Ba7Ru4O15Br2 (R-3m): theory against experiment

### Volume
| source | value | notes |
|---|---|---|
| r2SCAN | 18.47 Å³/atom | calculated |
| lab | 18.31 Å³/atom | diffraction |